Simulation summary

At the r2SCAN meta-GGA level, Ba2MoSnAs4 [P2_1/c] shows a density ρ of 5.54 g/cm^3, a formation energy ΔEcp relative to the most competing phases of 60 meV per atom, an E_coh of 3.83 eV per atom and a density of states at the Fermi level of 0.20 per eV per atom.
At the HSE06 hybrid DFT level, Ba4Mn2TaSbO11F [Cmc2_1] shows a calculated direct band gap of 1.36 eV.
At the r2SCAN meta-GGA level, Ti4Ta7Mn [P4/mmm] shows a ΔHf of 0.0 eV per atom.
At the r2SCAN meta-GGA level, Fe3Co4 [I4/mmm] shows a mean atomic volume of 11 Å3/atom.
According to r2SCAN meta-GGA, SmFe4Al8 [P1] has a bulk modulus of 110 GPa.
At the r2SCAN meta-GGA level, Ba3NiTe4 [P-6m2] shows a mean atomic volume of 46 Å3/atom.
At the r2SCAN meta-GGA level, ScTi2Mn [P4/nmm] shows a ΔHf of 0.0 eV per atom.
At the r2SCAN meta-GGA level, Sc9C2S8 [P-1] (no spin) shows a density ρ of 3.52 g/cm^3, an E_coh of 5.82 eV per atom and a density of states at the Fermi level of 0.544 per eV per atom.
According to r2SCAN meta-GGA, Mn3TiTe4 [P-43m] has a bulk modulus of 40 GPa.
At the r²SCAN+rVV10 level, ScCr3As3 [P4/nmm] (remark: the magnetic order is undecided) shows a magnetic moment of 0.0 μB per atom.
According to r2SCAN meta-GGA, CrNi2Ga2 [Cmcm] has a density ρ of 8.34 g/cm^3, a formation energy ΔEcp relative to the most competing phases of 50 meV per atom, an E_coh of 3.97 eV per atom and a density of states at the Fermi level of 0.35 per eV per atom.
At the r2SCAN meta-GGA level, silver orthovanadate (Ag3VO4) [R-3] shows a bulk modulus of 68 GPa.
According to r2SCAN meta-GGA, SrNbO2 [I4/mmm] has a ΔHf of -2.6 eV per atom.
At the r2SCAN meta-GGA level, bismuth oxide (Bi2O3) [P3_2] shows a high-frequency dielectric constant ε∞ (r2SCAN) of 4.63.
According to r²SCAN-L, gamma-CuBr [F-43m] has a magnetic moment of 0.0 μB per atom.
At the r²SCAN+U+rVV10 level, Fe2O3 [Pna21] shows a G of 66 GPa and an E-modulus of 177 GPa. When Fe2O3 (R-3c) is measured, the shear modulus is 91 GPa. When Fe2O3 (hematite, R-3c) is measured, the Young's modulus is 275 GPa.
According to r²SCAN+rVV10, Mg5CrAs4 [R3m] has a highest magnetic moment on any atom of 3.53 μ_B, a magnetization of 0.00 T, an absolute DOS spin polarization at EF of 9 % and an energy of the lowest non-ferromagnetic order relative to the ferromagnetic state of -151 meV per magnetic atom.
At the r2SCAN meta-GGA level, ZnAl2Se4 [P-42c] shows a ΔHf of -0.9 eV per atom.
At the r2SCAN meta-GGA level, LaMoN3 [Pna2_1] shows a high-frequency dielectric constant ε∞ (r2SCAN) of 11.74.
According to r²SCAN+rVV10, Mo3PN4 [R3m] has a density ρ of 7.36 g/cm^3, a formation energy ΔEcp relative to the most competing phases of 64 meV per atom, an E_coh of 5.66 eV per atom and a density of states at the Fermi level of 0.17 per eV per atom.
According to r²SCAN+DMFT at 600 K with a fixed double counting, Ti3BiN [Pm-3m] (double counting: fixed, bands: r2scan, kelvin: 600) has a magnetic-ion share of the DMFT DOS at the gap edge where that share is smaller (0 if gapless or if a wide band sets the gap) of 0.00 %.
At the r2SCAN meta-GGA level, Y5Si2 [P21/m] shows a ΔHf of -0.4 eV per atom.
According to r²SCAN+DMFT at 600 K with U = 6.9 eV and a fixed double counting, paramagnetic, NiPd3Cu2 [P-3m1] (u: 6.9, double counting: fixed, bands: r2scan, kelvin: 600) has an energy gap from paramagnetic DMFT of 0.0 eV, a largest PM-state long-lived site magnetic moment along one axis calculated with DMFT of 0.80 μ_B and a highest DMFT-calculated instantaneous local moment along the quantization axis of 1.04 μ_B.
According to r²SCAN+U, Cs4Cu4MgCoScF24 [P2/m] (remark: the magnetic order is undecided) has a highest magnetic moment on any atom of 3.00 μ_B, a magnetization of 0.08 T and an energy of the lowest non-ferromagnetic order relative to the ferromagnetic state of -65 meV per magnetic atom.
At the r²SCAN+rVV10 level, Hf2MoO7 [P2_1/c] shows a mean atomic volume of 12 Å3/atom.
At the DFT (PBEsol) level, the (111) surface of V9InSn2 [Cmcm] shows a surface energy σ of 2.1 J m⁻².
According to r2SCAN meta-GGA, the (321) face of silver gallium sulfide (AgGaS2) [I4/mcm] has an ionization potential of 5.9 eV.
According to r²SCAN+rVV10, Sb(SO4)F3 [P2_12_12_1] has a mean atomic volume of 13 Å3/atom.
At the r2SCAN meta-GGA level, CrNiC [P21/m] shows a mean atomic volume of 9 Å3/atom.
According to r²SCAN+U, KMgFe(PO4)2 [P2_1/c] has a G of 36 GPa and an E-modulus of 91 GPa.
At the G0W0 from r²SCAN level, ZnO [P63/mmc] (start: r²SCAN) shows a min. Eg^dir (G0W0, r2SCAN start) of 2.41 eV. Experiment gives ZnO (P63mc) a band gap of 3.37 eV (powder, 10 K, photoluminescence).
At the r²SCAN+rVV10 level, Ga2TaTe5 [P-1] shows a mean atomic volume of 30 Å3/atom.